First-principles data

PtCrO₂ in C2/m, +3.6% uniaxial strain along [001], other dimensions held
functional: GGA-PBEsol
mean NN distance: 2.000 Å
minimum first-shell distance around Pt: 2.064 Å
longest center-to-vertex distance in the Pt coordination polyhedron: 2.064 Å

MoSSe, freestanding sheet
functional: DFT-LDA
a: 3.177 Å
mean NN distance: 2.418 Å
vertical distance between the top and bottom atoms: 3.207 Å

PtNiGe₂ in P2₁/c, -3.6% uniaxial strain along [001], other dimensions held
functional: GGA-PBEsol
density of states N(E) averaged over approximately E_F ± 0.4 eV: 0.300 states/eV per atom
strain energy: 16.64 meV atom⁻¹
σ (uniaxial, tension positive): -10.54 GPa

TiHfCN in R3m
functional: WC
remark: doubtful: it includes the strain energy of another functional's geometry
formation energy from the elements: -1.46 eV per atom

Ga3AlP4 in P3m1
functional: HSE06@PBE
calculated E_g (direct): 2.309 eV

zinc-blende BN, +2% biaxial strain in the (001) plane, other dimensions held
functional: HSE06@PBE
calculated E_g (direct): 10.13 eV
expt.: BN (hexagonal layered, P63/mmc): smallest direct gap 6.36 eV (film, 300 K, photocurrent excitation spectroscopy)

ZrVTi2Si4 in Pmm2
functional: PW91
density of states N(E) averaged over approximately E_F ± 0.2 eV: 0.577 states/eV per atom

MgZn₅S₆ in Pmm2
functional: GGA-PBEsol
remark: without LO-TO splitting
highest-frequency Γ mode without LO–TO splitting: 372 cm-1

HfTaPd2Si4 in Pm, +1% biaxial strain in the (100) plane
functional: TPSS
density of states N(E) averaged over approximately E_F ± 0.2 eV: 0.306 states/eV per atom

InGa₂N₃ in R3, -1.2% biaxial strain in the (0001) plane
functional: GGA-PBE
volume per atom: 12.9 Å³/atom

Pb2BiNbO6 in Pmm2
functional: MACE-MPA-0 (machine-learned potential)
remark: without LO-TO splitting
highest-frequency Γ mode without LO–TO splitting: 814 cm-1

In₄Te₃ in R3̄m
functional: r2SCAN meta-GGA
remark: doubtful: it includes the strain energy of another functional's geometry
formation energy from the elements: -0.35 eV per atom
expt.: In4Te3 (Pnnm): formation enthalpy -235.5 kJ/mol (powder, 298.15 K, bomb calorimetry of the reaction with Te to InTe)